First-principles data

compound, space group, system, experiment, method, remark, result
Ge4SSe3, -, nanosheet, -, WC, -, electron affinity 3.4 eV
CeSiO4, I41/amd, "(110) surface, 4.9 Å film", -, r²SCAN, -, surface energy 1.1 J/m²
Ti7NbMo2Ni2, I4mm, -, -, SOGGA, -, computed band gap 0.0 eV
NiAgCu2, R3m, -, -, MACE-MPA-0 (machine-learned potential), -, lowest optical phonon at the zone centre (negative if imaginary) 33.48 cm⁻¹
TaW2Mo5, P42/mmc, -, -, EAM (force field), -, volume 16 Å³ per atom
Zn2ZrSn3O10, Cm, -, -, SevenNet-0 (machine-learned potential), -, elastic Debye temperature 395.9 K
LiBaBi, P63/mmc, "(11-20) surface, 9.9 Å film", -, mBEEF, -, ionization potential 3.3 eV
K2Zn3O4, C2/c, "S dopant on an O site (site 1 of 2), 1-in-16 replacement", -, r²SCAN+D3(BJ)-ATM, -, computed widest gap near the Fermi level 2.030 eV; computed gap between filled and empty levels 2.030 eV
Pt2PdNi5, R3m, "Ag dopant on a Ni site (site 1 of 5), Ag doping level: 20%", -, GGA-PBEsol, -, density of states within about 0.4 eV of the Fermi level 1.307 states/eV per atom; spin polarisation near the Fermi level -55.65 %; net spin moment of the cell 3.356 μB; largest spin moment on one atom 0.786 μB
Mn2SCl2, C2/m, "neutral Mn-site vacancy, 30-atom supercell, elemental reference states", -, PET-OMat-S (machine-learned potential), doubtful: it includes the strain energy of another functional's geometry, formation energy 1.0 eV
Hg3Zn2Te5(100), Imm2, 6.7-Å-thick slab, -, HSE12, -, computed smallest direct gap 2.040 eV
Sn5Si, Cmc21, -, -, GGA-PBEsol, -, formation energy 0.1 eV per atom
rock-salt CaO, Fm-3m, "Sc dopant on a Ca site, Sc doping level: 6.25%", undoped CaO (Fm-3m): band gap = 7.0 eV, HSE06, -, computed widest gap near the Fermi level 5.061 eV; computed gap between filled and empty levels 0.000 eV
CuSnSb, P3m1, "neutral Sn self-interstitial, 27-atom supercell, elemental reference states", -, HSE06, doubtful: it includes the strain energy of another functional's geometry, formation energy -0.2 eV
Cs2PbCl6(10-10), P-3m1, 6.3-Å-thick slab, -, r²SCAN, -, surface energy 0.1 J/m²
V3Cr5, P4/mmm, "(110) surface, 4.0 Å film", -, HSE06, -, computed band gap 0.0 eV
Pt4SeS3O16, Imm2, -, -, GGA-PBEsol, doubtful: the cell isn't fully relaxed, energy of mixing from PtSeO4 and PtSO4 in the Cmcm structure 3.180 meV/atom
B5N2PAs2, Cm, "neutral B-site vacancy (site 4 of 5), 30-atom supercell, elemental reference states", -, GGA-PBEsol, doubtful: a reported test of magnetic order or of stability may not show what is said of it, formation energy 0.4 eV
Hf3TiS3Se5, Pm, "nanosheet, 2 layers thick", -, r²SCAN+rVV10, -, mean electron effective mass 0.41 electron masses
Co3Al4, R-3m, "(10-11) surface, 3.4 Å film", -, r²SCAN, -, density of states within about 0.2 eV of the Fermi level 0.515 states/eV per atom; spin polarisation near the Fermi level -40.98 %; largest spin moment on one atom 1.210 μB
PtPd3In4, R-3m, "neutral H interstitial defect, 32-site supercell", -, GGA-PBEsol, -, density of states within about 0.4 eV of the Fermi level 0.344 states/eV per atom
HfZr2Cu(110), P4/mmm, 11.1-Å-thick slab, -, HISS, -, work function 3.8 eV
Ba2Zr3O8(110), C2/m, 11.5-Å-thick slab, -, GGA-PBEsol, -, computed smallest direct gap 3.902 eV
NiCuTe, F-43m, -, -, MACE-MPA-0 (machine-learned potential), without LO-TO splitting, highest zone-center phonon frequency 179 cm⁻¹
TiW, Pmmn, "neutral W vacancy (next to 8 Ti and 6 W), 32-atom cell, Ti-rich", -, r²SCAN, -, formation energy 4.9 eV
AlGa2S3, Cm, -, -, rev-vdW-DF2, -, energy of mixing from GaS and AlS in the C2/m structure -11.27 meV/atom
SrPt3, R-3m, "neutral Pt-site vacancy (site 3 of 3), 36-site supercell", -, r²SCAN, -, density of states within about 0.4 eV of the Fermi level 0.547 states/eV per atom
Cu2CrSe4, I-42m, -, -, rVV10, -, volume 23 Å³ per atom
Co2NiCuAl4, Amm2, "neutral antisite Cu on the Ni sublattice, 32-site supercell", -, r²SCAN, -, mean outward shift of the defect site's first shell of neighbours 0.016 Å; largest shift of a host atom 0.033 Å
Zr2W2C3, R-3m, "Fe substituting for W, 1 in 8", -, r²SCAN, -, density of states within about 0.4 eV of the Fermi level 0.295 states/eV per atom; spin polarisation near the Fermi level -7.98 %; net spin moment of the cell 2.664 μB; largest spin moment on one atom 2.609 μB
ZnSiN2, I-42d, "Al substituting for Zn, 1 in 8", -, MACE-MPA-0 (machine-learned potential), -, substitution energy -1.4 eV
Pd3AuSn2Sb6(0001), R-3, 11.3-Å-thick slab, -, r²SCAN, -, density of states within about 0.2 eV of the Fermi level 0.415 states/eV per atom